[DD-RSH-CAM] 2H-SnS2, substitutional Mn on the Sn site, 1 out of 9: computed maximum gap around the Fermi energy = 1.384 eV, computed energy gap between occupied and unoccupied states = 1.384 eV, total spin moment ms of the cell = 3 μ_B, largest on-site spin moment = 4.077 μ_B [expt.: SnS2 (P-3m1): band gap 2.1 eV (n-type)]
[DFT-HSE06] tetragonal Li2AlBS4 (No. 82), substitutional Ge on the B site, 1 out of 8: computed maximum gap around the Fermi energy = 2.518 eV, computed energy gap between occupied and unoccupied states = 0.940 eV, total spin moment ms of the cell = 1 μ_B, largest on-site spin moment = 0.203 μ_B
[TASK] triclinic InGaAlP3 (No. 1): computed maximum gap around the Fermi energy = 2.285 eV, computed energy gap between occupied and unoccupied states = 2.285 eV
[PBE0] LiNbO3-type MgTiO3: computed maximum gap around the Fermi energy = 5.900 eV, computed energy gap between occupied and unoccupied states = 5.900 eV [expt.: MgTiO3 (R-3): band gap 3.7 eV (298 K)]
[DFT-PBEsol] tetragonal MgCdZn6S8 (No. 111), neutral S-site vacancy (next to 1 Cd and 3 Zn), simulation box of 32 atoms: computed maximum gap around the Fermi energy = 1.549 eV, computed energy gap between occupied and unoccupied states = 1.549 eV
[r2SCANh] hexagonal LaH3O3, neutral O self-interstitial, simulation box of 28 atoms: computed maximum gap around the Fermi energy = 5.272 eV, computed energy gap between occupied and unoccupied states = 5.272 eV
[WC] baddeleyite-type TaNO: computed maximum gap around the Fermi energy = 1.922 eV, computed energy gap between occupied and unoccupied states = 1.922 eV [expt.: band gap 2.4 eV (powder, diffuse reflectance)]
[revTPSS] orthorhombic InAlB2P4 (No. 25), neutral Al-on-P antisite (site 2 of 3), simulation box of 32 atoms: computed maximum gap around the Fermi energy = 0.216 eV, computed energy gap between occupied and unoccupied states = 0.216 eV
[DFT-PBEsol] tetragonal Th2NBiO (No. 119): computed maximum gap around the Fermi energy = 0.315 eV, computed energy gap between occupied and unoccupied states = 0.315 eV
[DSH] tetragonal CaLa2ThN4 (No. 139), substitutional Ce on the Th site, 1 out of 4: computed maximum gap around the Fermi energy = 1.277 eV, computed energy gap between occupied and unoccupied states = 1.277 eV
[HISS] wurtsalt ZnZrN2 (P3m1), Ge substituting for N (6-fold site), 1 in 18: computed maximum gap around the Fermi energy = 1.295 eV, computed energy gap between occupied and unoccupied states = 1.295 eV, total spin moment ms of the cell = 1 μ_B, largest on-site spin moment = 0.279 μ_B
[LDA (VWN)] demicheleite-(Cl) (BiSCl) (Pnma): computed maximum gap around the Fermi energy = 1.700 eV, computed energy gap between occupied and unoccupied states = 1.700 eV [expt.: band gap 1.9 eV (powder)]